Simulation summary

PBE0@PBE gives a (0001) surface slab of silica (≈7 Å thick, O → Se substitution at the outermost O sites) a calculated band gap E<sub>g</sub> of 4.26 eV.
PBE gives a (100)-oriented Th2S3-type titanium(III) oxide surface (7.9 Å thick) a workfunction of 4.42 eV. When Ti2O3 (R-3c) is measured, the work function is 3.9 eV (single crystal, (10-12) face, UHV cleaved).
optB88-vdW predicts that a neutral arsenic vacancy defect (VAs) in ZnSiAsSb (space group R3m, No. 160) (relative to the pure elements, supercell of 28 atoms) (remark: doubtful: it includes the strain energy of another functional's geometry) has a formation enthalpy of 1.84 eV.
r2SCAN+D3(BJ) predicts that the (110) surface of ZrTiO4 (space group C2/m) (7.4 Å film) has a calculated band gap E<sub>g</sub> of 3.72 eV. Experimentally, bulk ZrTiO4 (alloy, Pbcn) has a band gap of 3.65 eV (diffuse reflectance at room temperature).
r²SCAN predicts that a substitutional iodine impurity at the tellurium site (ITe) (next to 1 Cd and 3 Zn) in ZnCdTe<sub>2</sub> (space group R3m, No. 160) (6.25% I doping) has a lattice constant a of 4.517 Å, a lattice parameter c of 44.22 Å, an avg. dopant–NN distance (4 neighbors) of 3.007 Å and a per-atom volume change ΔV/V<sub>0</sub> of 2.256 %.
r2SCAN+rVV10 gives a (11-20)-oriented SnPbSSe surface (space group R3m, No. 160) (10.7 Å thick) an ionization potential of 4.39 eV.
LDA predicts that a (11-20)-oriented AlGaAsSb surface (space group R3m, No. 160) (6.3 Å thick) has a specific surface energy of 0.77 J m-2.
SevenNet-l3i5 (machine-learned potential) gives a substitutional nickel impurity at the iron site (NiFe) (12-fold site) in diiron arsenide (space group P4/nmm, No. 129) (1 out of 16) a substitution energy E<sub>sub</sub> of 0.10 eV.
PBE predicts that Fe<sub>3</sub>Mn<sub>3</sub>Ge<sub>2</sub> (space group Amm2, No. 38) has a lattice constant a of 4.168 Å, a unit-cell edge length b of 5.156 Å and a lattice parameter c of 8.908 Å.
HSE03 gives TiO2 (space group Imma) (under +3% of biaxial strain in the (100) plane) a calculated largest spacing between adjacent energy levels near the Fermi level of 3.502 eV and a calculated energy gap between occupied and unoccupied states of 3.502 eV. Measurements on TiO2 (TiO2(B)) find a band gap of 3.0 eV (n-type).
mBJ predicts that Sc<sub>2</sub>AsPO<sub>8</sub> (space group I-4m2, No. 119) has a hole effective mass m<sub>h</sub>* harmonically averaged over directions of 4.029 m_0.
PET-OMat-S (machine-learned potential) predicts that a neutral sulfur antisite on the indium site (SIn) (next to 1 In, 1 Se and 2 Te) in Ga<sub>2</sub>In<sub>2</sub>S<sub>2</sub>TeSe (space group P31m, No. 157) (relative to the pure elements, supercell of 24 atoms) (remark: doubtful: it includes the strain energy of another functional's geometry) has a formation enthalpy of 1.17 eV.
PBE predicts that the (100) surface of MoRuAl4 (space group Cmmm) (9.1 Å film) has an average nearest-neighbour interatomic distance of 2.620 Å, a slab thickness between the outermost nuclei of 6.986 Å and a smallest interatomic separation of 2.523 Å.
PBE predicts that a (110)-oriented titanium aluminide surface (space group Pmmm, No. 47) (9.5 Å thick) (remark: doubtful: it includes the strain energy of another functional's geometry) has a specific surface energy of 1.42 J m-2.
PBEsol predicts that AlIn3N4 (space group P-43m) has a bulk modulus K of 151 GPa.
LDA predicts that Co<sub>2</sub>VZrSi<sub>2</sub> (space group Pmn2<sub>1</sub>, No. 31) has a mean density of states in a window of roughly ±0.4 eV centred on E<sub>F</sub> of 0.831 states/eV per atom.